DFT results

At the PBE+D3(BJ) level, Mo$_\text{W}$ in tantalum tungsten selenide TaWSe$_{4}$ (space group P$\bar{6}$m2) (1 in 4) shows an a-axis length of 3.354 angstrom, a c of 12.68 angstrom, an average nearest-neighbor distance at the 6-coordinate dopant site of 2.547 angstrom and a relative variation of the volume per atom of -0.041 %.
According to GGA-PBEsol, Na substituting for Li in LiAgIn2Te4 (space group I-4) (1 in 4) has an a-axis length of 6.492 angstrom, a c of 12.67 angstrom, an average nearest-neighbor distance at the 4-coordinate dopant site of 2.938 angstrom and a relative variation of the volume per atom of 2.013 %.
At the DFT-LDA level, S$_\text{As}$ (site 1 of 3) in Ga$_{3}$In$_{2}$As$_{3}$Sb$_{2}$ (space group R3m) (11.1% S) shows an a-axis length of 4.240 angstrom, a c of 51.71 angstrom, an average nearest-neighbor distance at the 4-coordinate dopant site of 2.557 angstrom and a relative variation of the volume per atom of 0.696 %.
When Bi2O2Te (I4/mmm) is measured, a = 3.98, c = 12.7 Å (tetragonal layered). At the DFT-LDA level, Bi$_{2}$O$_{2}$Te (bismuth oxytelluride) (space group I4/mmm) shows an a-axis length of 3.942 angstrom, a c of 12.52 angstrom, a calculated density of 9.862 g/cm³, a mean nearest-neighbour distance of 2.532 angstrom and a minimum interatomic distance of 2.321 angstrom.
At the GGA-PBEsol level, Ga$_\text{Si}$ in SiSn (space group R$\bar{3}$m) (1 in 14) shows an a-axis length of 4.165 angstrom, a c of 21.33 angstrom, an average nearest-neighbor distance at the 4-coordinate dopant site of 2.546 angstrom and a relative variation of the volume per atom of 0.003 %.
When Ni (Fm-3m) is measured, a = 3.52 Å and the density is 8.9 g/cm³ (cubic, 293 K). According to GGA-PBE, Ni (nickel) (space group Fm$\bar{3}$m) has an a-axis length of 3.520 angstrom, a calculated density of 8.941 g/cm³, a mean nearest-neighbour distance of 2.489 angstrom and a minimum interatomic distance of 2.489 angstrom.
Experimentally, LaCuGa3 (I4mm) has a = 4.284, c = 10.448 Å (293 K, diffraction). At the GGA-PBEsol level, intermetallic LaCuGa$_{3}$ (space group I4mm) shows an a-axis length of 4.249 angstrom and a c of 10.29 angstrom.
According to r²SCAN, Sn$_\text{P}$ (site 1 of 2) in AgMnPO$_{4}$ (silver manganese phosphate) (space group P$\bar{1}$) (1 in 4) has an a-axis length of 5.689 angstrom, a unit cell dimension b of 7.133 angstrom, a c of 9.518 angstrom, an average nearest-neighbor distance at the 4-coordinate dopant site of 1.998 angstrom and a relative variation of the volume per atom of 2.576 %.